Computed values

Crystal, Symmetry, System, Method, Result, lab value
ZnIr2Ga, Fm-3m, on the lattice of ZnCo2Ga, N12, average DOS within approximately ±0.2 eV of the Fermi level 0.185 states/eV per atom; average Fermi velocity 11.76 10⁵ m/s, -
L12 TiZn₃, -, -, LDA, average DOS within approximately ±0.2 eV of the Fermi level 0.759 states/eV per atom; average Fermi velocity 3.683 10⁵ m/s; arithmetic mean of the Voigt and Reuss shear moduli 54.08 GPa; E_Hill 142.0 GPa; c11 159.5 GPa; c12 109.7 GPa, -
PtAu, Pmma, -, r²SCAN, average DOS within approximately ±0.2 eV of the Fermi level 0.671 states/eV per atom; average Fermi velocity 5.029 10⁵ m/s, -
Ba₂Bi₃, Immm, +1% biaxial strain parallel to (001), LDA, average DOS within approximately ±0.2 eV of the Fermi level 0.498 states/eV per atom, -
ordered W₀.₄Mo₀.₆, I4/mmm, -, N12, average DOS within approximately ±0.2 eV of the Fermi level 0.548 states/eV per atom, -
Ti₃Cu₄, I4/mmm, uniaxial strain ∥ [001]: -1%, GGA-PBEsol, average DOS within approximately ±0.2 eV of the Fermi level 0.537 states/eV per atom; spin polarization P close to the Fermi level 3.71 %; max. atomic spin moment m_s 0.239 μB; strain-induced change in total energy 0.629 meV atom⁻¹; tension-positive uniaxial stress -1.614 GPa, "unstrained Ti3Cu4 (I4/mmm): ordered moment 0.17 μB (single crystal, for Ti, 5 K, single-crystal neutron diffraction)"
Ni₂Sn₃, P-3m1, with the lattice vectors of Ni₂In₃, HSE06, average DOS within approximately ±0.2 eV of the Fermi level 0.404 states/eV per atom, -
Ni₃In₂Au, P6/mmm, -, HSE06, average DOS within approximately ±0.2 eV of the Fermi level 0.490 states/eV per atom, -
In₂Ag₂SnSb, P4mm, -, HSE06, average DOS within approximately ±0.2 eV of the Fermi level 0.304 states/eV per atom, -
V₅Ru, Cmmm, "+1.5% equibiaxial strain in (100), other strain components zero", HSE06, average DOS within approximately ±0.2 eV of the Fermi level 0.705 states/eV per atom; strain-induced change in total energy 9.219 meV atom⁻¹; average in-plane stress (σ_xx + σ_yy)/2 (tensile > 0) 7.299 GPa, -
Zr₄N, Pm-3m, -, PBEsol+SOC, average DOS within approximately ±0.2 eV of the Fermi level 0.833 states/eV per atom, -
Y₂Fe₄Si₃Ge, Amm2, -, HSE06, average DOS within approximately ±0.2 eV of the Fermi level 0.359 states/eV per atom, -
TaMoS3Te, P3m1, -, OFR2, average DOS within approximately ±0.2 eV of the Fermi level 0.359 states/eV per atom; spin polarization P close to the Fermi level -25.14 %; max. atomic spin moment m_s 0.388 μB, -
Mg₃AuGa₃Ge₂, P-62m, -, GGA-PBEsol, average DOS within approximately ±0.2 eV of the Fermi level 0.284 states/eV per atom; arithmetic mean of the Voigt and Reuss shear moduli 27.99 GPa; E_Hill 74.24 GPa; c11 112.2 GPa; c12 56.71 GPa; c13 42.64 GPa, -
ZrSi2Ge, I4/mmm, on the lattice of ZrGa2Ge, HSE06, average DOS within approximately ±0.2 eV of the Fermi level 0.470 states/eV per atom; average Fermi velocity 6.165 10⁵ m/s, -
Ta2TiVC4, Pmm2, -, HISS, average DOS within approximately ±0.2 eV of the Fermi level 0.509 states/eV per atom, -